Computed values

| formula | space group | system | method | remark | result | experiment |
|---|---|---|---|---|---|---|
| SnSiO4 | I-4 | +1.5% biaxial strain in the (001) plane | DFT (PBEsol) | - | atomic volume 18 Å3/atom | - |
| NaAu2AlF6 | R-3 | - | PET-MAD-S 1.6+D3(BJ) (machine-learned potential) | - | atomic volume 13 Å3/atom | - |
| LaPt2Al2 | P4/mmm | - | MS2 | - | formation energy -1.0 eV/atom | - |
| Cu2FeI4 | I-42m | - | DFT (r2SCAN) | - | maximum phonon frequency at Γ (simulation cell) 203.1 cm⁻¹; largest local spin magnetic moment μ_spin 3.454 μ_B | - |
| γ-phosphorus(V) nitride | - | pressurized to 8 GPa | DFT (r2SCAN) | - | atomic volume 9 Å3/atom | P3N5 (Imm2) at ambient pressure: volume 9.25 Å³/atom (diffraction) |
| potassium peroxodicarbonate | R-3c | - | TM | doubtful: the average over energy may be far from the value at the Fermi level itself, and can even change the other way | electronic density of states near the Fermi level (within about 0.2 eV) 1.080 states/eV per atom | - |
| HfMoGe | Pnma | biaxial ε∥ = +1%, (010) plane | r2SCAN+SOC | - | electronic density of states near the Fermi level (within about 0.4 eV) 0.422 states/eV per atom; strain energy per atom 2.784 meV/atom; ⟨σ∥⟩ (tension positive) 2.678 GPa | - |
| CuV2O6 | P-1 | +0.5% uniaxial strain along [001] | DFT (PBEsol) | - | largest local spin magnetic moment μ_spin 0.562 μ_B; strain energy per atom 0.053 meV/atom; uniaxial stress σ (positive in tension) 0.279 GPa | unstrained CuV2O6 (triclinic, P-1): ordered moment 0.7 μB (for Cu, 0 K, powder neutron diffraction with NMR extrapolation) |
| V6CN5 | P-3m1 | - | DFT (r2SCAN) | - | electronic density of states near the Fermi level (within about 0.4 eV) 0.774 states/eV per atom | - |
| CaPdN | P4/mmm | - | RPA@r2SCAN | - | formation energy -0.5 eV/atom | - |
| SrRhAl6 | P4/mmm | - | DFT (PBEsol) | - | lowest optical-branch frequency at the BZ center (negative for an imaginary mode) 95.16 cm⁻¹; basal-plane ρe-ph at room temperature 11.08 μΩ cm; 300 K lattice-scattering resistivity along c 21.86 μΩ cm; electron-phonon coupling parameter 0.314; electron mean free path at room temperature 11.60 nm | - |
| LaBr2I | Cmcm | - | DFT (PBEsol) | - | hole conductivity effective mass (directional harmonic mean) 0.705 mₑ; GH 10.13 GPa; polycrystalline Young's modulus (Hill) 25.01 GPa; Hill-averaged Poisson ratio 0.234; longitudinal wave velocity of the polycrystalline aggregate 2.319 km/s; transverse wave speed cT in a polycrystalline solid 1.366 km/s | - |